When the (11-20) surface of Cs2HF (R-3m) (8.6 Å film) is calculated with HSE06@PBE, the VBM depth below vacuum is 3.77 eV.

When the (110) surface of tetragonal zirconium orthosilicate (I4_1/amd) (9.4-Å-thick slab) is calculated with RPBE, the VBM depth below vacuum is 7.52 eV.

We ran WC on the (001) surface of rock-salt barium selenide (Fm-3m) (16.4-Å-thick slab) and found that its VBM depth below vacuum is 4.30 eV. Measurements on BaSe (cubic, Fm-3m) find an ionisation energy of 4.7 eV (298 K, photoelectric threshold).

When the (11-20) surface of MgZnO2 (R-3m) (7.4 Å film) is calculated with DFT (LDA), the VBM depth below vacuum is 4.94 eV.

We ran DFT (LDA) on a two-dimensional crystal of hexagonal zirconium diselenide (P6_3/mmc) (layer count 3) and found that its VBM depth below vacuum is 6.04 eV. As measured, ZrSe2 (P-3m1) has an ionisation energy of 6.12 eV (single crystal, (001) face, photoemission).

We ran DFT (r2SCAN) on a sheet of gamma-InSe (R3m) (3 layers) and found that its VBM depth below vacuum is 5.75 eV.

When the (010) surface of orthorhombic Al1 As3 Ga1 In1 (Imm2) (6.2-Å-thick slab) is calculated with HSE06@PBE, the VBM depth below vacuum is 5.36 eV.

We ran DFT-PBEsol on the (010) surface of monoclinic Ge3 Si1 Sn2 (Cm) (H-passivated thin film, t = 6.3 Å) and found that its VBM depth below vacuum is 4.68 eV.